Q: What does HSE06 give for NaCuO in No. 63?
A: The theoretical band gap Eg is 2.40 eV.

Q: What does PBEsol with independent particles and HSE06's gap give for CaHfS3 in No. 63 (gap: HSE06, wavelength: 589, thickness: 500)?
A: The variation of the optical absorption onset with polarisation is 0.62 eV, the absorption coefficient at 589 nm is 1.89 per μm, the maximum theoretical power conversion efficiency (PCE) of a solar absorber layer 500 nm thick is 13.1 % and the ion-clamped dielectric constant within the independent-particle approximation (IPA) is 8.10.

Task: estimate the DD-r2SCANH with spin-orbit coupling result for Ba2NH in No. 166.
Answer: theoretical band gap Eg 2.55 eV

Task: estimate the r2SCAN result for ScNb3S5 in No. 156.
Answer: net magnetization 0.00 μB/atom

Task: estimate the r2SCAN result for Mg3V6C2N6 in No. 162.
Answer: crystal density 4.98 g/cm³, E_hull (compound itself excluded from the hull) 41 meV atom⁻¹, E_coh per atom 5.55 eV atom⁻¹ and electronic density of states at the Fermi level N(EF) 0.34 per eV per atom

As measured, SrS (Fm-3m) has a volume of 27.26 Å³/atom (diffraction).
Q: What does r2SCAN, at 300 K with vibrations give for rocksalt SrS?
A: The r2SCAN volume at 300 K including vibrational effects is 27.96 Å³ per atom.

Q: What does r2SCAN give for LiCa2IO6 in No. 14 (ISPIN = 1)?
A: The E_form is -2.02 eV atom⁻¹.

Q: What does HSE06 give for B2TeSe4 in No. 87?
A: The theoretical band gap Eg is 1.77 eV.

Q: What does QSGW with the vertex give for SrZrN2 in No. 166?
A: The quasiparticle band gap from QSGW including vertex corrections is 1.58 eV and the Eg^dir (QSGW + vertex) is 2.10 eV.

Q: What does HSE06 give for NaRhS2 in No. 160?
A: The theoretical band gap Eg is 1.99 eV.

Q: What does r2SCAN give for Li5Ir2AlSi2 in No. 160?
A: The volume per atom is 13.3 Å³ per atom.

Task: estimate the r2SCAN result for Na2Pb2O3 in No. 199.
Answer: electronic contribution to the dielectric constant 5.78, wavenumber of the softest optical phonon 51 cm⁻¹, highest zone-centre vibrational frequency including the LO shift 621 cm⁻¹ and ν(Na) for oscillation in unison with its own images 152 cm⁻¹

Task: estimate the r2SCAN+rVV10 result for BaCd2Sb2 in No. 164.
Answer: maximum zone-center phonon frequency without the nonanalytic correction 139 cm⁻¹, wavenumber of the softest optical phonon 42 cm⁻¹ and ν(Ba) for oscillation in unison with its own images 80 cm⁻¹

Q: What does vdW-DF3-opt2 give for TiSCl in Pmmn?
A: The net magnetization is 0.00 μB/atom.

Task: estimate the r2SCAN result for BaCu2 in No. 191.
Answer: crystal density 5.96 g/cm³, E_hull (compound itself excluded from the hull) 42 meV atom⁻¹, E_coh per atom 3.26 eV atom⁻¹ and electronic density of states at the Fermi level N(EF) 0.44 per eV per atom

Task: estimate the r2SCAN result for Zn3RuS8 in No. 148.
Answer: E_form -0.52 eV atom⁻¹